[r²SCAN+U+rVV10] Mn7Cl12 in P-3m1: volume = 22.7 Å³ per atom
[DFT (PBE)] tetragonal Cs4CoO4 in P-42_1c: volume = 28.2 Å³ per atom
[r2SCAN meta-GGA] orthorhombic HfWCo in Imma, no spin: volume = 15.7 Å³ per atom
[DFT (PBE)] monoclinic La2IrSi2 in Cc: volume = 22.2 Å³ per atom
[DFT (PBE)] trigonal BeTiN2 in P3m1: volume = 8.9 Å³ per atom
[r²SCANh] Ac2TiO2N2 in I4/mmm: volume = 15.0 Å³ per atom
[r²SCAN+rVV10] V2MoO8 in P1, no spin: volume = 12.9 Å³ per atom [observed: V2MoO8 (Cmm2): volume 13.18 Å³/atom (diffraction)]
[DFT (PBE)] Lu2MnGa6 in Fm-3m: volume = 18.1 Å³ per atom
[r²SCAN+U] monoclinic Y2CoTiO6 in P2_1/c: volume = 11.4 Å³ per atom
[r²SCAN+rVV10] orthorhombic IrSbSe2S in Pnma: volume = 22.0 Å³ per atom
[r²SCAN+U+rVV10] hexagonal tungsten(III) chloride in P6_3/mcm: volume = 25.2 Å³ per atom
[r²SCAN+U] rhombohedral ferric molybdate in R32: volume = 16.8 Å³ per atom
[DFT (PBE)] triclinic Ge5B2O7Te6 in P1: volume = 39.3 Å³ per atom
[r²SCAN+rVV10] trigonal Pb5Mg2Te2I10 in P-3m1: volume = 38.2 Å³ per atom
[r2SCAN meta-GGA] Ca2BeN2 in I4/mmm: volume = 14.4 Å³ per atom
[r²SCAN+U] Ruddlesden-Popper K3Ni2F7: volume = 14.1 Å³ per atom
[r2SCAN meta-GGA] orthorhombic Hf3Fe2Ni2Si4 in Imm2: volume = 14.1 Å³ per atom
[r2SCAN meta-GGA] monoclinic Li2Pd2O5 in P2_1/m: volume = 10.8 Å³ per atom
[r2SCAN meta-GGA] hexagonal CaInGe in P6_3/mmc: volume = 25.3 Å³ per atom
[r2SCAN meta-GGA] trigonal CsKZrF6 in P3m1: volume = 18.1 Å³ per atom
[r²SCAN+U] trigonal MnMo2O7 in P312: volume = 18.9 Å³ per atom
[r²SCAN+U+rVV10] TiBr3 in P-1: volume = 28.6 Å³ per atom [observed: volume 27.89 Å³/atom (diffraction)]
[BEEF-vdW] orthorhombic sodium ferrite in Ima2: volume = 15.0 Å³ per atom [observed: NaFeO2 (Pna21): volume 13.60 Å³/atom (diffraction)]
[r2SCAN meta-GGA] tetragonal ZrTi2Ru in P4/mmm: volume = 17.1 Å³ per atom